NaMg4P3 (P4/mmm); HSE; calculated least direct gap 1.80 eV
InNbO4 (No. 12); HSE; calculated least direct gap 5.38 eV; calculated band gap with spin-orbit coupling 5.05 eV
brownmillerite-type Ca2Al2O5; HSE; calculated least direct gap 5.34 eV
BaPbTi2O6 (No. 38); HSE; calculated least direct gap 3.19 eV; calculated band gap with spin-orbit coupling 3.17 eV
MgCdZn2O4 (I-42m); HSE; calculated least direct gap 2.48 eV; calculated band gap with spin-orbit coupling 2.48 eV; density 5.35 g/cm³; energy above competing phases 53 meV/atom
GdBiSe3 (No. 160); HSE; calculated least direct gap 1.59 eV
Ba2Mg(AsO4)2 (P21/c); HSE; calculated least direct gap 5.64 eV
Mg5Se4S (No. 71); HSEsol; calculated least direct gap 2.69 eV; density 4.00 g/cm³; energy above competing phases 8 meV/atom
Sr2Mn2O5 (No. 55); HSE; calculated least direct gap 3.16 eV
Na3Fe5O9 (C2/c); r²SCAN+U; calculated least direct gap 2.63 eV
CsTaN2 (No. 122); HSE; calculated least direct gap 3.26 eV; calculated band gap with spin-orbit coupling 3.14 eV; vs experimental value: CsTaN2 (Fd-3m): band gap 2.2 eV (powder, diffuse reflectance)
Ge4TeSe3 (No. 31); HSE; calculated least direct gap 0.94 eV